Q: What does PBEsol give for IrCoNi2Si2 (space group P4mm)?
A: The V/N is 11.6 A^3/atom.

Q: What does r2SCAN give for NbW₄Mo (space group #2)?
A: The V/N is 16.1 A^3/atom.

Q: What does HSE06 give for YMn₂Sn₂ (space group #139) (remark: not the ground state)?
A: The V/N is 23.1 A^3/atom.

Task: estimate the r2SCAN+D3(BJ) result for BiPS₂I₂ (space group #6).
Answer: V/N 31.6 A^3/atom

Task: estimate the PBEsol result for W (space group Pm-3n) (-0.5% uniaxial strain along [110]).
Answer: V/N 15.9 A^3/atom
Measurements on unstrained W (Pm-3n) find a volume of 16.42 Å³/atom (diffraction).

Q: What does r2SCAN give for Rh₂CuAl (space group #225)?
A: The V/N is 13.0 A^3/atom.

Task: estimate the PET-OMat-S (machine-learned potential) result for CaAgZnSi₂ (space group #119) (biaxial ε∥ = +3%, (001) plane).
Answer: V/N 19.5 A^3/atom

Q: What does HSE06+D3(BJ) give for ordered GaSe₀.₅S₀.₅ (space group #156)?
A: The V/N is 22.2 A^3/atom.